Simulation summary

SrTa$_{2}$O$_{6}$ [No. 62], at the r²SCAN equilibrium geometry by G0W0 and the Bethe-Salpeter equation, for the lowest exciton, which may be dark or indirect → computed optical band gap 4.64 eV [experiment: band gap = 4.4 eV (orthorhombic)]
Cd$_{4}$As$_{2}$Br$_{3}$ [No. 205], after r2SCAN+rVV10 structural relaxation by G0W0 and the Wannier-Mott model, for the lowest exciton, which may be dark or indirect (remark: with the binding by the Wannier–Mott model) → computed optical band gap 2.03 eV
B2 TlCl, after r2SCAN+rVV10 structural relaxation by r²SCAN+rVV10 with independent particles and G0W0's gap, where absorption reaches 1 per μm → computed optical band gap 3.65 eV [experiment: band gap = 3.2 eV (cubic)]
HT-CoLiO2, using the r2SCAN+U-optimized structure by G0W0 and the Bethe-Salpeter equation, for the lowest exciton, which may be dark or indirect → computed optical band gap 1.50 eV
tetragonal KN$_{3}$, at the r²SCAN equilibrium geometry by r²SCAN with independent particles and G0W0's gap, where absorption reaches 1 per μm → computed optical band gap 8.17 eV
scheelite CaWO$_{4}$, at the r²SCAN equilibrium geometry by G0W0 and the Bethe-Salpeter equation, for the lowest exciton, which may be dark or indirect → computed optical band gap 5.06 eV
KSi$_{2}$P$_{3}$ [No. 15], at the r²SCAN equilibrium geometry by G0W0 and the Wannier-Mott model, for the lowest exciton, which may be dark or indirect (remark: estimated for the indirect exciton, with the direct one at 1.98 eV, and with the binding by the Wannier–Mott model) → computed optical band gap 1.88 eV
wurtzite-stannite Cu$_{2}$CdGeS$_{4}$ [No. 31], at the r²SCAN equilibrium geometry by r²SCAN with independent particles and HSE06's gap, where absorption reaches 1 per μm → computed optical band gap 1.77 eV [experiment: band gap = 2.05 eV (orthorhombic wurtzite-like, quoted from earlier experiment)]
Bi2ZnB2O7 [Pba2], geometry optimized with r2SCAN by r²SCAN with independent particles and HSE06's gap, where absorption reaches 1 per μm (remark: by direct transitions alone, 0.77 eV above the indirect gap) → computed optical band gap 4.49 eV [experiment: Bi2ZnB2O7 (phase not stated): band gap = 3.03 eV]
chalcopyrite-type ZnSnP$_{2}$, at the r²SCAN equilibrium geometry by r²SCAN with spin-orbit coupling, by independent particles and with the shift to HSE06's gap, where absorption reaches 1 per μm → computed optical band gap 1.73 eV [experiment: band gap = 1.45 eV (298 K)]
wurtzite MgTe [No. 186], after r2SCAN+rVV10 structural relaxation by G0W0 and the Wannier-Mott model, for the lowest exciton, which may be dark or indirect (remark: with the binding by the Wannier–Mott model) → computed optical band gap 4.06 eV [experiment: band gap = 3.49 eV (β, wurtzite, direct)]
Cs5P5Se12 [P-4], on the r2SCAN+rVV10 structure by r²SCAN+rVV10 with independent particles and HSE06's gap, where absorption reaches 1 per μm (remark: by direct transitions alone, 0.30 eV above the indirect gap) → computed optical band gap 2.51 eV [experiment: optical gap = 2.17 eV (approximate absorption edge)]
CdSb [No. 61], after r2SCAN+rVV10 structural relaxation by G0W0 and the Wannier-Mott model, for the lowest exciton, which may be dark or indirect (remark: estimated for the indirect exciton, with the direct one at 0.73 eV, and with the binding by the Wannier–Mott model) → computed optical band gap 0.48 eV [experiment: band gap = 0.46 eV (298 K)]
LiSrAl$_{3}$N$_{4}$ [No. 2], at the r²SCAN equilibrium geometry by G0W0 and the Bethe-Salpeter equation, for the lowest exciton, which may be dark or indirect (remark: estimated for the indirect exciton, with the direct one at 4.76 eV) → computed optical band gap 4.43 eV [experiment: optical gap = 4.7 eV]
Rb$_{2}$AgVS$_{4}$ [No. 70], after r2SCAN+rVV10 structural relaxation by r²SCAN+rVV10 with independent particles and HSE06's gap, where absorption reaches 1 per μm (remark: by direct transitions alone, 0.15 eV above the indirect gap) → computed optical band gap 2.51 eV
Tl$_{3}$AsSe$_{3}$ [No. 160], after r2SCAN+rVV10 structural relaxation by r²SCAN+rVV10 with independent particles and HSE06's gap, where absorption reaches 1 per μm → computed optical band gap 1.30 eV [experiment: band gap = 1.3 eV]